crystal	symmetry	method	remark	atomic volume [Å³ per atom]	observed
L12 PdCu3	Pm-3m, No. 221	BEEF-vdW	-	13.3	volume = 12.56 Å³/atom (diffraction)
Ni2ZrAl	Fm-3m, No. 225	DFT-PBE	-	14.4	-
Mn2SiO4 olivine	-	optB86b-vdW	-	11.5	volume = 11.62 Å³/atom (diffraction)
A15 Mo3Al	Pm-3n, No. 223	r2SCAN+D4	-	15.0	-
cotunnite-type SrH2	Pnma, No. 62	revPBE	-	15.4	volume = 14.93 Å³/atom (293 K, diffraction)
L12 YPd3	Pm-3m	vdW-DF2	-	19.2	volume = 16.83 Å³/atom (diffraction)
demicheleite-(Cl) (BiSCl)	-	DFT-PBEsol	-	25.5	volume = 25.33 Å³/atom (diffraction)
orthorhombic CuGeO3	-	RPBE	it relaxed far from the starting structure	18.2	volume = 11.95 Å³/atom (diffraction)
chalcopyrite-type ZnSiP2	-	vdW-DF3-opt2	-	19.0	-
ScCu2	I4/mmm, No. 139	MS2	-	14.7	-
paramelaconite (Cu4O3)	-	DFT-r2SCAN	-	11.8	volume = 12.09 Å³/atom (diffraction)
AlB2-type MgB2	P6/mmm	BEEF-vdW	-	9.7	volume = 9.68 Å³/atom (diffraction)
Rb2TeI6	Fm-3m	DFT-PBEsol	-	42.5	-
AgIO3	Pca21, No. 29	revPBE+D3	-	15.6	volume = 15.94 Å³/atom (diffraction)
B2 CoAl	-	r2SCAN+rVV10	-	11.3	-
antifluorite K2Te	-	SCAN	-	45.1	volume = 46.50 Å³/atom (diffraction)